Calculated properties

Pd4Mg3Al (space group I4/mmm) by PET-OMat-S (machine-learned potential) -> bulk modulus 105 GPa
trigonal Y3SbTe2 (space group P-3m1) by DFT-PBEsol -> bulk modulus 67 GPa
tetragonal ordered In0.2Al0.8N (space group I-4m2) by MACE-MPA-0 (machine-learned potential) -> bulk modulus 188 GPa
trigonal ScSiTe3 (space group P-31m) by HSE06+D3(BJ) -> bulk modulus 34 GPa
tetragonal PbCaF4 (lead calcium fluoride) (space group I4_1/amd) by PET-MAD-S 1.6 (machine-learned potential) -> bulk modulus 77 GPa
orthorhombic ZrW2Si6 (zirconium tungsten silicide) (space group C222) by PET-MAD-S 1.6 (machine-learned potential) -> bulk modulus 176 GPa
LaPdSb (space group F-43m) by DFT-PBEsol -> bulk modulus 88 GPa
monoclinic intermetallic HfTi4Mn (space group C2/m) by MACE-MPA-0 (machine-learned potential) -> bulk modulus 140 GPa
Cd2ZnS2Te (space group P3m1) by Stillinger-Weber (force field) -> bulk modulus 68 GPa
cubic intermetallic Sc2TiAl (space group Fm-3m) by PET-OMat-S (machine-learned potential) -> bulk modulus 72 GPa
tetragonal CsHgF (cesium mercury fluoride) (space group P4/nmm) by DFT-PBEsol -> bulk modulus 19 GPa
orthorhombic intermetallic Nb2Ir3 (space group Immm) by DFT-HSE06 -> bulk modulus 295 GPa
TaNbSi (space group Fmmm) by PET-OMAD-S (machine-learned potential) -> bulk modulus 172 GPa
tetragonal lithium gallium ditelluride (LiGaTe2) (space group P-4m2) by PET-MAD-S 1.6+D3(BJ) (machine-learned potential) -> bulk modulus 32 GPa
tetragonal intermetallic Ni7Al (space group I4/mmm) by PET-OMat-S (machine-learned potential) -> bulk modulus 197 GPa
tetragonal In3PTe2 (space group I4/mmm) by MACE-MPA-0 (machine-learned potential) (remark: doubtful: it relaxed to a cell whose proportions differ from the given one's by over 8%) -> bulk modulus 37 GPa
rhombohedral CdAlBiS (cadmium aluminum bismuth sulfide) (space group R3m) by PET-OMAD-S (machine-learned potential) -> bulk modulus 46 GPa
half-Heusler NbIrGe (space group F-43m) by PET-OMAD-S (machine-learned potential) -> bulk modulus 203 GPa
Ga5P2Sb3 (space group Imm2) by PET-MAD-S 1.6 (machine-learned potential) -> bulk modulus 58 GPa
scheelite-type yttrium vanadate (space group I4_1/a) by DFT-r2SCAN -> bulk modulus 155 GPa [expt.: bulk modulus 138 GPa (powder, high-pressure XRD)]
BaSrCa2S8 (space group P2) by DFT-PBEsol -> bulk modulus 45 GPa
rhombohedral intermetallic Ta2PtGa3 (space group R-3m) by PET-OMat-S (machine-learned potential) -> bulk modulus 174 GPa
monoclinic intermetallic Ni2CuAg5 (space group P2/m) by EAM (force field) -> bulk modulus 118 GPa
orthorhombic V3CN2 (space group Amm2) by MACE-MPA-0 (machine-learned potential) -> bulk modulus 252 GPa